Computed values

Crystal; Symmetry; Theory; Volume [Å3/atom]; lab value
RuB2; Pmmn; PET-OMat-S (machine-learned potential); 9.0; volume 8.97 Å³/atom (diffraction)
monoclinic Cr₃S₄; -; PW91; 17.3; volume 15.71 Å³/atom (diffraction)
AlIn3O6; R3; MACE-MPA-0 (machine-learned potential); 11.9; -
NiIr2Si6; Immm; DFT-PBEsol; 14.5; -
rhombohedral indium sulfide; R-3c; r²SCAN+rVV10; 22.1; volume 21.83 Å³/atom (diffraction)
tetragonal Li₂ClF; P4/mmm; DFT-r2SCAN; 12.9; -
AlIn3Ga2P2Sb4; C2; DFT-PBEsol; 28.4; -
cubic Cs₂NaFeF₆; Fm-3m; DFT-PBEsol; 16.5; volume 16.68 Å³/atom (diffraction)
orthorhombic TaV₂W₃; Cmmm; PET-OMat-S (machine-learned potential); 15.6; -
rhombohedral Cd₂Hg₂ZnTe₅; R3m; PET-OMAD-S (machine-learned potential); 33.1; -
monoclinic MgCd₅SSe₂Te₃; Cm; DFT-PBE; 31.9; -
ruthenium; -; DFT-PBE; 13.8; volume 13.55 Å³/atom (diffraction)